Sc, slab model of the (111) surface, around 8 angstroms thick, outermost scandium swapped out for titanium / DFT (PBEsol) / magnetic moment 1.2 μB/atom
Li2ZnSnSe4 (space group I-4, #82), substitutional cadmium impurity at the zinc site (CdZn), 1 out of 4 / MACE-MPA-0 (machine-learned potential) / substitution energy 0.2 eV
Bi2ScTiO6 (space group R3, #146) / SevenNet-0 (machine-learned potential) / bulk modulus 98 GPa
MgZn3O4 (space group Pm-3m), P substituting for O (next to 2 Mg and 4 Zn), 1 in 16 / DFT (PBE) (remark: doubtful: the moment doesn't fit the electron count, so bands are partly filled on this k-mesh) / net spin moment of the cell 0.849 μB / largest spin moment on one atom 0.270 μB
Al8C3N4 (space group R-3m), neutral Al-on-C antisite (6-fold site), 45-atom cell / DFT (PBE) / density of states within about 0.4 eV of the Fermi level 0.082 states/eV per atom
Ta2AsP (space group P-6m2, #187), (11-20) facet, 6.6 Å thick film / PET-OMat-S (machine-learned potential) / surface energy 2.0 J/m2
YScF6 (space group Fm-3m, #225) / DFT (PBEsol) / volume 18 Å³/atom
MoGeSi (space group I4mm), neutral Si-on-Mo antisite, 27-atom cell, from the pure elements / DFT (PBEsol) / formation energy 4.5 eV
AlCo (space group P4/mmm, #123) / DFT (PBEsol) / volume 11 Å³/atom
Ta2NbC3 (space group C2/m), (100) surface, 20.0 Å film / DFT (r2SCAN) / density of states within about 0.2 eV of the Fermi level 0.266 states/eV per atom
WSSe (space group R3m, #160), ultrathin sheet, 2 monolayers / DFT (LDA) (remark: doubtful) / electron affinity 4.8 eV
GeSi15 (space group Cm, #8), neutral silicon-site vacancy (VSi) (site 3 of 15), supercell of 48 atoms, under silicon-rich conditions / MACE-MPA-0 (machine-learned potential) / formation energy 2.6 eV
MgGeN2 (space group P3m1, #156), (11-20) facet, 11.2 Å thick film / DFT (PBEsol) / ionization potential 4.8 eV
CoNiCu (space group Imm2, #44), (100) facet, 4.9 Å thick film / DFT (PBEsol) / magnetic moment 0.8 μB/atom
TiMoN2 (space group P-3m1, #164), (10-10) facet, 5.0 Å thick film / DFT (PBE) / mean distance to the nearest neighbour 2.047 Å / distance between the film's outermost nuclei 3.687 Å / shortest distance between two atoms 1.964 Å
wurtzite AlP, (10-10) facet, 6.6 Å thick film / HSE06@PBE / ionization potential 6.2 eV
Hf4CP4 (space group I4/mmm, #139) / DFT (PBEsol) / lattice constant a 4.555 Å / lattice constant c 20.22 Å / density 6.729 g/cm³ / mean distance to the nearest neighbour 2.426 Å / shortest distance between two atoms 2.277 Å
Pb7S6Se (space group R-3m) / PET-OMat-S (machine-learned potential) / bulk modulus 48 GPa
Hf6Al2CN (space group C2/m, #12) / DFT (r2SCAN) / mean distance from N to its 6 nearest neighbours 2.250 Å / mean distance from C to its 6 nearest neighbours 2.263 Å
beta-Ga2O3, (100) facet, 17.9 Å thick film / DFT (PBE) (remark: doubtful: it includes the strain energy of another functional's geometry) / surface energy 0.4 J/m2
VO2, slab model of the (100) surface, around 9 angstroms thick, outermost oxygen swapped out for sulfur / AM05 / magnetic moment 0.3 μB/atom
PdAu (space group R-3m, #166), neutral gold-site vacancy (VAu), calculated in a cell of 32 atoms / DFT (LDA) (remark: doubtful) / density of states within about 0.4 eV of the Fermi level 0.699 states/eV per atom
Mn2NiO3 (space group P-3m1, #164), (10-10) facet, 8.0 Å thick film / DFT (PBEsol) (remark: doubtful) / work function 4.1 eV
Ga4Al2N3P3 (space group P3m1), neutral N vacancy (site 1 of 3), 36-atom cell / DFT (LDA) (remark: doubtful) / net spin moment of the cell 0.321 μB / largest spin moment on one atom 0.020 μB
CuZn2As2O8 (space group P-1) / r2SCAN+D3(BJ) / magnetic moment 0.1 μB/atom
HfZrNbN3 (space group Imm2, #44), (010) facet, 4.5 Å thick film / DFT (PBEsol) (remark: doubtful: it includes the strain energy of another functional's geometry) / surface energy 1.8 J/m2
FePd3 (space group Pmmm, #47), (110) facet, 6.7 Å thick film / DFT (PBE) / density of states within about 0.2 eV of the Fermi level 0.986 states/eV per atom
BN (space group Cmc21), neutral H interstitial, under +1.6% of biaxial strain in the (11-20) plane, 32-atom cell / DFT (PBEsol) / net spin moment of the cell 1 μB / largest spin moment on one atom 0.330 μB
Cs2HfCl6 (space group Fm-3m, #225), (111) facet, 6.0 Å thick film / HSE06@PBE / calculated band gap 5.9 eV [measured: bulk Cs2HfCl6 (Fm-3m): optical gap = 5.6 eV (powder, photoluminescence excitation maximum of the intrinsic 375 nm emission)]
LaSH (space group P4/nmm, #129), (100) facet, 16.3 Å thick film / DFT (r2SCAN) / distance between the film's outermost nuclei 14.67 Å / shortest distance between two atoms 2.352 Å
BaZnPF (space group P4/nmm), (100) surface, 4.2 Å film / RPBE / ionization potential 4.0 eV
TiMo2S4 (space group C2/m, #12), (010) facet, 4.7 Å thick film / DFT (LDA) / surface energy 1.4 J/m2